DFT results

| crystal | symmetry | method | result | experiment |
|---|---|---|---|---|
| InGaS3 | P61 | DFT-HSE06 | theoretical minimum direct band gap 3.21 eV | band gap = 2.73 eV (imaging spectroscopic ellipsometry) |
| RbSnIO6 | P6_322 | DFT-HSE06 | theoretical minimum direct band gap 4.45 eV; theoretical band gap including spin-orbit coupling 4.29 eV; mass density 4.59 g/cm^3; energy relative to the most stable decomposition products 30 meV/atom | - |
| Lu2Hf2O7 | C2/m | DFT-HSE06 | theoretical minimum direct band gap 5.97 eV; theoretical band gap including spin-orbit coupling 5.75 eV | - |
| Ag2PbGeS4 | Ama2 | DFT-HSE06 | theoretical minimum direct band gap 2.58 eV; theoretical band gap including spin-orbit coupling 2.06 eV; mass density 5.53 g/cm^3; energy relative to the most stable decomposition products -4 meV/atom | band gap = 1.82 eV (absorption onset), band gap = 1.68 eV (orthorhombic) |